Calculated properties

compound	symmetry	system	method	remark	result	lab value
2H-Si₀.₅Ge₀.₅	-	ε_[11-20] = +2.4%, uniaxial	revPBE	-	lowest zone-center optical phonon frequency (negative if imaginary) 68.81 1/cm	-
ordered Al₁.₅Ga₀.₅O₃	R3, #146	-	MACE-MPA-0 (machine-learned potential)	-	volume 9.0 Å^3/atom	-
SnO	-	sheet	DFT-PBE	-	electron affinity χ 2.17 eV	-
Al₂GaN₃	Cm, #8	(010) in-plane biaxial strain of +1.5%	DFT-PBEsol	-	me* 0.26 m0	-
MoN	P6₃/mmc, #194	ε_[0001] = +0.8%, uniaxial	DFT (r2SCAN)	-	lattice parameter along the a axis 2.845 angstrom; lattice parameter c 11.49 angstrom; mass per unit volume 9.068 g/cm³; average distance from each atom to its closest neighbor 2.163 angstrom; shortest N nearest-neighbour distance 2.143 angstrom; longest center-to-vertex distance in the N coordination polyhedron 2.222 angstrom	unstrained MoN (hexagonal): density 9.18 g/cm³ (theoretical (full) density)
Tl2O	-	sheet	DFT (r2SCAN)	-	electron affinity χ 3.75 eV	-
HfMo₃N₆Ti₂	P3m1, #156	-	DFT-PBEsol	-	near-Fermi-level density of states (DOS, window half-width ≈ 0.4 eV) 0.395 states/eV per atom	-
Sb2Te3	-	sheet	DFT-PBEsol	-	electron affinity χ 4.29 eV	-
cinnabar CdTe	-	-	DFT (LDA)	without LO-TO splitting	highest optical phonon frequency at Γ 183 1/cm	CdTe (F-43m): highest zone-centre phonon 141 cm⁻¹ (Raman scattering)
AuGaO₂	P3m1, #156	-	DFT (r2SCAN)	-	mean magnitude of the group velocity on the Fermi surface 1.340 10⁵ m/s	-
ordered Cd₀.₅Zn₀.₅Te	P-4m2, #115	ε_[001] = -0.8%, uniaxial	HSE06@PBE	-	computed Eg^dir 1.474 eV	-
MgNbMo2	P2/m	-	DFT-PBEsol	without LO-TO splitting	highest optical phonon frequency at Γ 352 1/cm	-
Ag2CoAl	P4/mmm	at 2 GPa	PET-OMAD-S (machine-learned potential)	-	lowest zone-center optical phonon frequency (negative if imaginary) 103.4 1/cm	-
ordered Ge₀.₇₅Si₀.₂₅	P-3m1, #164	(11-20) in-plane biaxial strain of +1%	DFT (LDA)	-	volume 21.9 Å^3/atom	-
Mo6AgS8	R-3	-	DFT-PBE	-	lattice parameter along the a axis 9.416 angstrom; lattice parameter c 10.83 angstrom; mass per unit volume 5.633 g/cm³; average distance from each atom to its closest neighbor 2.423 angstrom; shortest S nearest-neighbour distance 2.408 angstrom; longest center-to-vertex distance in the S coordination polyhedron 2.475 angstrom	a = 9.31, c = 10.82 Å (powder, diffraction)
C₂Mo₃N₂Nb	P3m1, #156	(0001) in-plane biaxial strain of +2.4%	r²SCAN+D3(BJ)	-	near-Fermi-level density of states (DOS, window half-width ≈ 0.2 eV) 0.283 states/eV per atom; strain energy per atom 25.07 meV atom⁻¹; mean in-plane stress σ∥ (positive = tensile) 15.45 GPa	-